Computed values

Formula; Space group; System; Theory; Remark; Computed energy band gap [eV]; measured
mu-Co7Ta6 (10-11); -; slab thickness = 4.1 Å; hybrid DFT (HSE06); -; 0.0; -
B2 CoAl; Pm-3m; -; DFT (r2SCAN); -; 0.0; band gap 0 eV (metallic, no gap)
Co2Ir (11-20); #187; slab thickness = 5.2 Å; HISS; not the ground state; 0.0; -
CuGd; #221; -; HSEsol; -; 0.0; -
S3Sr; -; (100) film, t ≈ 13 Å, outermost S atoms replaced with Te; hybrid DFT (HSE06); -; 2.0; -
Ge2MnPdSr; #119; -; HISS; -; 0.0; -
As2Bi3Ca3PSSe2; #1; -; CAM-B3LYP; -; 3.7; -
Al3HfTi2Zr; #38; -; PBEsol+DMFT; -; 0.0; -
Ag3Zn4Al4; P-1; (100) surface, 9.4 Å film; hybrid DFT (HSE06); -; 0.0; -
Cd2F8Si; #12; -; DD-r2SCANH; -; 9.1; -
PS3Sn; #148; sheet, thickness of 2 layers; HSEsol; -; 2.2; -
Pb3SSeTe (100); #12; slab thickness = 6.5 Å; optB86b-vdW; -; 0.0; -
Zr2RhAu6; C2/m; -; hybrid DFT (HSE06); -; 0.0; -
MgPb4Se5; #12; -; HSEsol; -; 1.0; -
Hf4MoPd (110); #123; slab thickness = 11.7 Å; hybrid DFT (HSE06); -; 0.0; -
Cu4Si2Y3 (001); #12; slab thickness = 7.7 Å; DFT (r2SCAN); -; 0.0; -
ordered Hf0.8Ti0.2S0.2Se1.8; #8; sheet, 1-layer slab; HSEsol; -; 0.9; -
FePd8CuNi; Cm; -; HSE12s; -; 0.0; -
GeS4Sc5 (001); #87; slab thickness = 10.4 Å; hybrid DFT (HSE06); -; 0.0; -
Nb3Al2C; P4132; (001) surface, 5.3 Å film; MVS; -; 0.0; -
InSiTe3; #162; -; GW (G0W0 from r2SCAN); -; 1.1; -
TlCdF2Br; P4mm; sheet, 3 layers; r2SCAN+rVV10; -; 0.0; -
Pd3Au2AgSn6; C2/m; (100) surface, 13.2 Å film; hybrid DFT (HSE06); -; 0.0; -
CdCuTi4; #65; -; DFT (r2SCAN); -; 0.0; -
HfMoNiTi (110); #216; slab thickness = 8.8 Å; DFT (PBEsol); -; 0.0; -
Br2CsI (11-20); #166; slab thickness = 12.8 Å; vdW-DF3-opt1; -; 1.7; -
CoIn2; -; (101) film, t ≈ 8 Å, outermost Co atoms replaced with Fe; DFT (PBEsol); -; 0.0; -
BaCuGa4Pt2; #166; -; hybrid DFT (HSE06); -; 0.0; -
Ga2Te5; Cmc21; -; r2SCAN+D3(BJ); -; 0.9; Ga2Te5 (I4/m): smallest direct gap 1.36 eV (film, optical absorption corrected for scattering)
Ni2O7V2; #12; -; hybrid DFT (HSE06); -; 3.2; -
Au5CoInSn; #6; -; HISS; -; 0.0; -
ordered Ba0.5Ca0.5Ni2Ge; #187; -; DFT (PBEsol); -; 0.0; -